Calculations on the magnesium mercury selenide MgHg3Se4 [C2/m] with PBEsol yield a formation energy of -0.36 eV per atom. With PBEsol, we obtain for the Gd-Co-In compound GdCoIn5 [P4/mmm] a lattice constant a of 4.517 Å, a lattice constant c of 7.408 Å, a density of 8.682 g/cm³ and a mean distance to the nearest neighbour of 2.821 Å. Measurements on it find a = 4.568 Å (single crystal, X-ray diffraction). With HSE06, we obtain for GaAsAl4N2P4 [Cm] (on the lattice of InGaAl4N2P4) a mean distance to the nearest neighbour of 2.051 Å and a mean distance from the As site to its 4 nearest neighbours of 2.404 Å. Calculations on Hf2VWNi2Si6 [Cm] with SevenNet-0 (machine-learned potential) (remark: doubtful: it relaxed to a cell whose proportions differ from the given one's by over 8%; without LO-TO splitting) yield a highest zone-center phonon of 366 cm⁻¹. Calculations on LaFeSnN [P4/nmm] (spins alternating (100) planes) with PBEsol yield a density of states within about 0.4 eV of the Fermi level of 0.666 states/eV per atom, a largest spin moment on one atom of 2.017 μB and an energy relative to the ferromagnetic start of 223.3 meV per Fe atom. With PET-MAD-S 1.6 (machine-learned potential), we obtain for SnSiP2 [I-42d] a formation energy of 0.06 eV per atom. Calculations on KClF6 [R-3m] ((11-20) in-plane biaxial strain of +1.6%) with HSE06 (remark: doubtful) yield a hole mass (harmonic mean over directions) of 4.394 m_e. Calculations on the sodium gold carbide NaAuC2 [P4/mmm] ((001) in-plane biaxial strain of -1%) with r2SCAN yield a theoretical band gap of 1.18 eV. Calculations on Ca2AgSbS4 [Cmmm] with r2SCAN yield a density of 4.069 g/cm³ and a mean distance to the nearest neighbour of 2.791 Å. With PBEsol, we obtain for the Nb-V-Ir compound NbV4Ir [F-43m] (remark: without LO-TO splitting) a highest zone-center phonon of 420 cm⁻¹. Calculations on tetragonal perovskite strontium stannate (at a pressure of 1.5 GPa) with PET-OMat-S (machine-learned potential) yield a volume of 13.6 Å³ per atom. Measurements on SrSnO3 (Pnma) at ambient pressure find a volume of 13.13 Å³/atom (diffraction). Calculations on VWMn4 [P-3m1] with PBEsol yield an elastic constant C33 of 470.2 GPa, an elastic constant C44 of 93.89 GPa, a Poisson's ratio (Hill average) of 0.342, a longitudinal speed of sound in a polycrystal of 6.396 km/s, a transverse speed of sound in a polycrystal of 3.135 km/s and an elastic Debye temperature of 461.7 K. With PET-OMAD-S (machine-learned potential), we obtain for Cd3Zn2S3Te2 [I-4m2] a lowest optical phonon at the zone centre (negative if imaginary) of 34.10 cm⁻¹. Calculations on chromium monotelluride (CrTe) [I-4m2] with PBEsol (remark: not the ground state) yield a volume of 25.1 Å³ per atom. Measurements on CrTe (P63/mmc) find a volume of 21.31 Å³/atom (diffraction). With r2SCAN, we obtain for BaTiO3 [Amm2] (remark: doubtful) a hole mass (harmonic mean over directions) of 1.467 m_e. Calculations on Fe13Ni [Amm2] (+0.75% biaxial strain in the (100) plane) with r2SCAN (remark: doubtful: it relaxed to a cell whose proportions differ from the given one's by over 8%) yield a magnetic moment of 2.66 μB per atom. With WC, we obtain for FeIr2Al4 [I4/mmm] (on the lattice of FeCo2Al4) a theoretical band gap of 0.00 eV. With HSE06, we obtain for bismuth phosphide (BiP) [C2/m] (at a pressure of 0.5 GPa) a theoretical band gap of 0.00 eV. With PBEsol, we obtain for the Mn-Fe-Ni compound Mn3Fe2Ni [P3m1] a lowest optical phonon at the zone centre (negative if imaginary) of 89.42 cm⁻¹. Calculations on the Pa-Ru-In compound PaRu2In [Fm-3m] ((001) in-plane biaxial strain of +0.8%) with PBEsol yield an energy relative to the unstrained cell of 0.990 meV/atom and a mean in-plane stress, positive in tension of 1.347 GPa. Calculations on the magnesium vanadium fluoride MgVF6 [C2/m] ((100) biaxial strain, ε∥ = +2%, ε⊥ = 0) with PBEsol yield a largest spin moment on one atom of 0.887 μB, an energy relative to the unstrained cell of 2.664 meV/atom and a mean in-plane stress, positive in tension of 1.513 GPa. Calculations on GaAl4P2As3 [R3m] (shear strain of +5.4% between the [11-20] and [0001] directions) with r2SCAN yield a theoretical band gap of 1.35 eV. With r²SCAN+D3(BJ), we obtain for SbOI3 [C2/m] a lattice constant a of 14.51 Å, a lattice constant b of 3.924 Å, a lattice constant c of 12.61 Å, a density of 5.469 g/cm³, a mean distance to the nearest neighbour of 2.504 Å and a β of the conventional cell of 118.7 °. With PBEsol, we obtain for the manganese iron silicide MnFeSi2 [P4/mmm] a formation energy of -0.57 eV per atom. With HSE06, we obtain for Ag2C2N2SeS [Pm] an electron effective mass of 0.51 electron masses. Calculations on the yttrium germanide YGe3 [I4/mmm] with HSE06 yield a volume of 20.0 Å³ per atom. With EAM (force field), we obtain for the Pd-Pt-Ni compound Pd2Pt2Ni7 [C2/m] a volume of 12.2 Å³ per atom. Calculations on the magnesium lanthanum aluminum oxide MgLaAlO4 [Aem2] with SevenNet-l3i5+D3(BJ) (machine-learned potential) yield a volume of 12.9 Å³ per atom. Calculations on the barium arsenide BaAs [P-6m2] with PBEsol yield a lowest optical phonon at the zone centre (negative if imaginary) of 82.41 cm⁻¹. With r2SCAN, we obtain for the Ti-Mo compound TiMo [C2/m] a density of 7.488 g/cm³, a mean distance to the nearest neighbour of 2.676 Å, a lattice constant a of 9.547 Å, a lattice constant b of 4.463 Å, a lattice constant c of 5.443 Å and a β of the conventional cell of 124.4 °. With RPA@r²SCAN, we obtain for the gold bismuth sulfide AuBiS2 [R-3m] a formation energy of -0.12 eV per atom. With LDA, we obtain for Nb10Ga7 [P-31m] (remark: doubtful: it includes the strain energy of another functional's geometry) a formation energy of -0.34 eV per atom.